Simulation summary

ordered InSe0.5S0.5 [P63mc, #186], 2D slab, 3 layers | HSE06@PBE | calculated minimum vertical band gap: 1.583 eV
open-framework Si (Si24) [Cmcm] | PBE0@PBE | calculated minimum vertical band gap: 1.759 eV [lab value: smallest direct gap 1.39 eV (powder, optical absorption edge)]
RbBiO2(0 0 1) slab [C2/c, #15], 12.6 Å film | HSE06 | calculated minimum vertical band gap: 3.103 eV
ordered Mg0.5Zn0.5O [P4/mmm, #123] | LDA | calculated minimum vertical band gap: 3.160 eV [lab value: Mg0.5Zn0.5O (alloy, P63mc): band gap 4.5 eV (film)]
BiSbSeTe2 [P21/m] | PBE+D3 | calculated minimum vertical band gap: 0.153 eV
ZnSiN2(11-20) slab [R3m, #160], 4.6 Å film | HSE06@PBE | calculated minimum vertical band gap: 2.649 eV
LaZnSbO(1 0 0) slab [P4/nmm, #129], 6.3 Å film | HSEsol | calculated minimum vertical band gap: 0.800 eV
Ga3Al2P5 [R3m], (11-20) surface, 5.8 Å film | PBEsol | calculated minimum vertical band gap: 0.459 eV